According to EAM (force field), FeCoAl2 (P4/mmm) (P4/mmm order with 67% unlike pairs) has a volume of 13 Å³/atom.
According to PET-MAD-S 1.6 (machine-learned potential), orthorhombic Cd2HgSeTe2 (Imm2, #44) has a volume of 27 Å³/atom.
According to r2SCAN+D3(BJ), HfZr2S3Te3 (Cm) (-1.2% biaxial strain in the (001) plane) has a volume of 26 Å³/atom.
In the lab, unstrained CV2 (Pbcn) shows a volume of 10.99 Å³/atom (diffraction). At the HSE level, trigonal CV2 (P-3m1, #164) (+2% biaxial strain in the (11-20) plane) shows a volume of 11 Å³/atom.
At the r²SCAN level, orthorhombic AuZn5 (Cmmm, #65) shows a volume of 15 Å³/atom.
In the lab, C3S8 (P-1) shows a volume of 20.98 Å³/atom (diffraction). At the rev-vdW-DF2 level, C3S8 (P-1) shows a volume of 20 Å³/atom.
According to HSE, hexagonal Ni7Si (P-6m2, #187) (remark: doubtful: the cells may be in different spin or electronic states, so their differences needn't come from the stated change) has a volume of 11 Å³/atom.
According to r²SCAN, hexagonal Ti2PtCuAl2 (P-6m2, #187) has a volume of 15 Å³/atom.
At the GGA-PBEsol level, trigonal diiron silicide (P-3m1, #164) (no spin) shows a volume of 10 Å³/atom.
When TiS (R-3m) is measured, the volume is 14.86 Å³/atom (diffraction). At the vdW-DF3-opt2 level, hexagonal titanium monosulfide (P-6m2, #187) shows a volume of 15 Å³/atom.
Experimentally, CoS (P63/mmc) has a volume of 12.66 Å³/atom (diffraction). At the MACE-MPA-0 (machine-learned potential) level, CoS (I4/m) shows a volume of 14 Å³/atom.
At the SevenNet-l3i5 (machine-learned potential) level, monoclinic Cu3Si2GeP6 (C2, #5) shows a volume of 18 Å³/atom.
According to GGA-PBEsol, orthorhombic Ta3Mn2Ni (Cmmm, #65) has a volume of 14 Å³/atom.
According to SevenNet-0 (machine-learned potential), trigonal Cs2LiVI6 (P-3m1, #164) has a volume of 42 Å³/atom.
At the rigid-ion Morse (force field) level, monoclinic BaSr2Zn3O6 (C2, #5) shows a volume of 16 Å³/atom.
Experimentally, unstrained Tl2Te (C2/c) has a volume of 32.68 Å³/atom (293 K, diffraction). At the GGA-PBEsol level, trigonal thallium(I) telluride (P-3m1, #164) (+3% biaxial strain in the (0001) plane) (remark: doubtful: it relaxed to a cell whose proportions differ from the given one's by over 8%) shows a volume of 34 Å³/atom.
According to PET-OMat-S (machine-learned potential), hexagonal dinickel germanide (P63/mmc, #194) has a volume of 12 Å³/atom.
Experimentally, unstrained PbSnO3 (Fd-3m) has a volume of 15.39 Å³/atom (diffraction). At the GGA-PBEsol level, PbSnO3 (R-3) (+4.5% uniaxial strain along [1-100]) shows a volume of 16 Å³/atom.
At the GFN1-xTB (tight binding) level, hexagonal Ti4InN3 (P63/mmc, #194) shows a volume of 10 Å³/atom.
At the GGA-PBEsol level, monoclinic Pb2ZnHgTe4 (P2/m, #10) (at 4.5 GPa) shows a volume of 27 Å³/atom.
Experiment gives unstrained Ag (P63/mmc) a volume of 18.04 Å³/atom (diffraction). At the MACE-MPA-0 (machine-learned potential) level, 4H hexagonal silver (+2% uniaxial strain along [11-20]) shows a volume of 18 Å³/atom.
At the LDA level, orthorhombic Cu2BiSbS2Cl4 (Amm2, #38) (remark: doubtful: it relaxed to a cell whose proportions differ from the given one's by over 8%) shows a volume of 20 Å³/atom.
According to r²SCAN, trigonal Ba3Ta2CrO9 (P-3m1, #164) (+2% uniaxial strain along [0001]) has a volume of 13 Å³/atom.
When Ca2FeO3Cl (P4/nmm) is measured, the volume is 14.44 Å³/atom (diffraction). According to rev-vdW-DF2, tetragonal Ca2FeO3Cl (P4/nmm, #129) has a volume of 14 Å³/atom.
At the GAM level, tetragonal zinc metastannate (I4/mcm, #140) shows a volume of 12 Å³/atom.
At the r²SCAN level, tetragonal FePt4Pd (P4/mmm, #123) (spins parallel) (remark: doubtful) shows a volume of 15 Å³/atom.
According to HSE, monoclinic Ga3Al5PAs7 (Pm, #6) has a volume of 23 Å³/atom.
According to HSE, Pb2MgSe3 (Immm) (+3% biaxial strain in the (001) plane) has a volume of 28 Å³/atom.
At the AM05 level, Rh3ReAs4 (Pm) shows a volume of 16 Å³/atom.
According to PET-OMAD-S (machine-learned potential), tetragonal lithium potassium tungstate (I-4, #82) has a volume of 19 Å³/atom.
At the HSE level, Sc2CoSiGe (C2/m) shows a volume of 16 Å³/atom.
Measurements on unstrained C7H8N4S (P21) find a volume of 10.49 Å³/atom (296 K, diffraction). According to HSE06+D3, monoclinic C7H8N4S (P21, #4) (-1% biaxial strain in the (001) plane) has a volume of 10 Å³/atom.